Computed values

According to HSE06, Mg6TiO8 (space group Fm-3m) has a calculated minimum direct energy gap of 5.591 eV.
At the MACE-MPA-0+D3(BJ) (machine-learned potential) level, chalcopyrite copper aluminum ditelluride (ε_biax = +1.5% in the (100) plane) shows an atomic volume of 27 Å^3/atom.
According to TPSS, Pd5Pt (space group P4/mmm) has a DOS near E_F (about ±0.2 eV) of 2.093 states/eV per atom.
According to rVV10, trigonal ordered HfS₀.₅SeTe₀.₅ (space group P3m1, #156) (+1.5% axial strain along [112̄0] at fixed cross-section) (remark: without LO-TO splitting) has a top zone-centre optical mode of 276 cm-1.
According to HSE06, orthorhombic SbBPAs (space group Pmm2, #25) has a DOS near E_F (about ±0.2 eV) of 0.136 states/eV per atom.
According to r²SCAN+D3(BJ), orthorhombic SiC (silicon carbide) (space group Cmmm, #65) (6 GPa) has a longest C bond length in the first coordination shell of 1.365 angstrom and a ΔV/V of -5.013 %.
At the r²SCAN level, WV2B6 (space group P6/mmm) shows a basal-plane resistivity due to electron-phonon scattering at 300 K of 23.01 μΩ·cm, a phonon resistivity ρ_ph parallel to c at T = 300 K of 16.10 μΩ·cm, a λ of 0.825 and a mean free path l_e of conduction electrons at 300 K of 3.997 nm.
At the HSE06 level, Sr4AuGa (space group P4/mmm) (remark: without LO-TO splitting) shows a top zone-centre optical mode of 114 cm-1.
As measured, TaGe2 (P6222) has a volume of 15.79 Å³/atom (diffraction). According to SCAN, tetragonal TaGe₂ (tantalum digermanide) (space group I4/mmm, #139) has an atomic volume of 16 Å^3/atom.
At the r²SCAN level, LuPd2Ga2 (space group I4/mmm) (on the lattice of LuPd2Si2) shows a ρ_0 × λ (∥ c) of 12.45 10⁻¹⁶ Ω m².
According to WC, orthorhombic B₃AlP₃As (space group Amm2, #38) has an atomic volume of 14 Å^3/atom.
According to LDA, rhombohedral BaZnNiGa (space group R3m, #160) has a DOS near E_F (about ±0.2 eV) of 0.658 states/eV per atom and a ⟨v_F⟩ of 4.191 10⁵ m/s.
At the r²SCAN-L level, tetragonal NbRuRhAl (space group I4̄m2, #119) (fixed NbRuNiAl cell) shows a DOS near E_F (about ±0.2 eV) of 0.352 states/eV per atom and a ⟨v_F⟩ of 5.693 10⁵ m/s.
According to r²SCAN, monoclinic ordered Cs₁.₅Rb₀.₅AuP (space group Pm, #6) (ε_biax = -3% in the (001) plane) has a lowest Γ-point phonon frequency excluding acoustic modes (imaginary reported as negative) of 39.19 cm-1.
At the PBEsol level, monoclinic Sr₂ZnN₂ (space group C2/m, #12) (remark: without LO-TO splitting) shows a top zone-centre optical mode of 567 cm-1.
At the MACE-MPA-0 (machine-learned potential) level, tetragonal LiAg₅Sb₂O₈ (space group P4̄, #81) shows an enthalpy of formation of -0.9 eV/atom.